First-principles data

Crystal; Space group; Functional; Remark; Total magnetic moment per atom [μB per atom]; experiment
copper nickel oxide (CuNi3O6); R3; r²SCAN; -; 0.10; -
InZnAsS; R3m; r2SCAN+rVV10; -; 0.00; -
Zr-Ni-Ga compound Zr2NiGa3; P2/m; r²SCAN; -; 0.00; -
Dy2MgZrO6; P21/c; r²SCAN; 4f moments left out; 0.00; -
manganese scandium oxide (MnSc2O4); Fd-3m; r²SCAN; -; 0.00; -
Ca3SnTe4; R-3m; r2SCANh; -; 0.00; -
La-Al compound La2Al7; C2/m; r²SCAN; -; 0.00; -
rubidium manganese gallium fluoride (RbMnGaF6); P312; r²SCAN; the magnetic order is undecided; 0.56; -
In4CdAs4Se; Cm; r²SCAN; -; 0.00; -
half-Heusler SnAuMg; -; r2SCAN+rVV10; -; 0.00; -
alpha-Bi2O5Se; Aem2; r²SCAN; -; 0.00; -
LiH2SeI; Pmma; r2SCAN+D4; -; 0.00; -
CaAu; Cmcm; r2SCAN+rVV10; -; 0.00; -
Mn-Fe-Ga compound MnFe4Ga; P-1; r²SCAN; -; 2.31; -
scheelite-type PbWO4; I41/a; r2SCAN+rVV10; -; 0.00; -
Ni2Ta9S6; P-62m; r2SCAN+rVV10; -; 0.00; -
PdAu4; R-3m; r²SCAN; -; 0.00; -
L12-ordered Pd3Ni; -; r²SCAN; -; 0.51; -
MnFe2Ga3; P4/mmm; r²SCAN; -; 0.00; -
Cd2Mg2Te3Se; Cm; r2SCAN+rVV10; -; 0.00; -
lithium cobalt phosphate (LiCoPO4); Cc; r2SCAN+U; -; 0.00; LiCoPO4 (olivine, orthorhombic, Pnma): saturation moment per atom = 0.5143 μB (along b, pulsed-field magnetization)
lutetium tungsten oxide (LuWO4); P-1; HSE06; -; 0.00; -
scandium titanium silicide (Sc2Ti3Si4); Pnma; r²SCAN; the magnetic order is undecided; 0.13; -
SnO; Cmce; rev-vdW-DF2; -; 0.00; -